Simulation summary

formula, space group, method, remark, formation energy [eV/atom], experiment
TiSi₂, Fm3̄m, PET-OMat-S (machine-learned potential), -, 0.13, TiSi2 (Fddd): formation enthalpy -160 kJ/mol (mass spectrometry)
ordered Sn₀.₂₅Si₀.₇₅C, P4̄3m, MACE-MPA-0 (machine-learned potential), -, 0.06, -
NiCoMnFe, Pmmm, DFT (PBE), -, -0.01, -
Sc₂Ge₃Te₆, R3m, DFT-LDA, -, -0.60, -
Mg2PbSi, P63/mmc, r2SCAN meta-GGA, -, 0.42, -
BiAg₂InSb₂, R3m, PET-OMat-S (machine-learned potential), -, 0.07, -
orthorhombic PtSi, Pnma, DFT (PBE), doubtful: it includes the strain energy of another functional's geometry, -0.66, formation enthalpy -120 kJ/mol (298.15 K)
V₂C, P3̄m1, DFT (PBE), -, -0.52, V2C (phase not stated): formation enthalpy -35.4 kcal/mol (298 K)
PbZnSc₄, P6̄m2, SevenNet-0 (machine-learned potential), -, -0.31, -
Nb₂TaHfSi₈, Imm2, DFT (PBE), doubtful: it includes the strain energy of another functional's geometry, -0.39, -
ordered Mg₀.₈Zn₀.₂Se, I4/m, MACE-MPA-0 (machine-learned potential), -, -1.08, -
Ti₂SnSrO₆, Amm2, r2SCAN meta-GGA, -, -2.94, -
KNa2NiF5, P4/mbm, PBE+U, -, -2.57, -
ordered Sn₀.₅Si₀.₅O₂, I4̄, MACE-MPA-0+D3(BJ) (machine-learned potential), -, -2.23, -
ordered Mg₀.₅Zn₀.₅SnO₃, R3, PBE+D3, -, -1.86, -
marcasite FeTe₂, -, DFT (PBE), -, -0.18, formation enthalpy -17.2 kcal/mol (298 K)